{"compound": "SrMnSi₂O₆", "space_group": "No. 87", "method": "r2SCAN+U", "volume per atom [Å³ per atom]": 13.2}
{"compound": "MnOF", "space_group": "No. 31", "method": "r2SCAN+U", "remark": "not an altermagnet", "spin polarisation of the current along its most favourable direction [%]": 0.00, "maximum altermagnetic splitting ΔE_max [eV]": 0.00, "mean altermagnetic band splitting [eV]": 0.000}
{"compound": "ZnGaPO", "space_group": "P3", "method": "r2SCAN+rVV10", "volume per atom [Å³ per atom]": 15.9}
{"compound": "NaNbN₂", "space_group": "No. 166", "method": "DFT-r2SCAN", "shear modulus G [GPa]": 103, "elastic modulus [GPa]": 249}
{"compound": "Mn₂Ir", "space_group": "No. 63", "method": "DFT-r2SCAN", "stabilisation energy of spiral magnetic order with respect to the lowest-energy collinear order [meV per magnetic atom]": 13.4, "spin-spiral rotation angle per unit length [° per nm]": 147, "pitch length of the magnetic spiral [Å]": 25, "spin-spiral turn angle between the closest neighbors that turn, measured from collinear alignment [deg]": 42}
{"compound": "FePt₂Cu(112) slab", "space_group": "No. 139", "method": "DFT-r2SCAN", "electron work function [eV]": 5.05}
{"compound": "BiHg3TeS3Br", "space_group": "P63mc", "method": "r2SCAN+rVV10", "formation energy from the elements [eV/atom]": -0.32}
{"compound": "LiClO₄", "space_group": "No. 129", "measured": "LiClO4 (Pnma): volume 12.05 Å³/atom (diffraction), formation enthalpy -381 kJ/mol (298.15 K, evaluated thermochemical table)", "method": "a learned potential, on a structure that the potential relaxed and DFT didn't", "volume after relaxation with a machine-learning interatomic potential instead of DFT [Å³ per atom]": 15.23, "formation energy from a machine-learning potential on its own relaxed structure without DFT relaxation [eV/atom]": -0.618, "ΔE_MLIP vs. competing phases (MLIP-relaxed, not DFT-relaxed) [meV per atom]": 133}